DFT results

Formula, Symmetry, System, Functional, Remark, Result, lab value
Al2PBi, #160, -, DFT-PBEsol, -, atomic volume 26 Å³/atom, -
TaReS2Se2, -, 2D slab, PW91, -, CBM depth below vacuum 4.2 eV, -
chromium silicide CrSi2, #139, -, MACE-MPA-0 (machine-learned potential), -, θ_D^el 772.9 K, "CrSi2 (P6222): Debye temperature 793 K (single crystal, from elastic constants, from the single-crystal elastic constants of Nakamura)"
Pb2Si3C5, #160, -, PET-OMAD-S (machine-learned potential), -, elastic stiffness constant C44 61.77 GPa, -
B2 WMo, -, -, revTPSS, -, electronic density of states near the Fermi level (within about 0.4 eV) 0.532 states/eV per atom, -
copper bismuth sulfide CuBiS3, #12, at p = 6 GPa, DFT-PBEsol, -, atomic volume 20 Å³/atom, -
SrCaSTe, R3m, -1% uniaxial strain along [0001], HSE06@PBE, -, computed E_g (direct) 3.251 eV, -
V2S3Te, P3m1, -, rev-vdW-DF2, -, computed bandgap energy 0.0 eV, -
WMo6C7, Cm, -, DFT-PBE, -, electronic density of states near the Fermi level (within about 0.4 eV) 0.220 states/eV per atom, -
14H-SiC, -, ε_biax = +1.6% in the (0001) plane, GFN1-xTB (tight binding), -, computed E_g (direct) 2.870 eV, "unstrained SiC (cubic, F-43m): smallest direct gap 6.0 eV (300 K)"
scandium aluminum oxide ScAlO3, #161, uniaxial strain ε = +2% along [1-100], DFT (r2SCAN), doubtful, m_e* 5.30 m0, -
Pb4As2S5Te2, #166, -, rev-vdW-DF2, -, E_f -0.4 eV per atom, -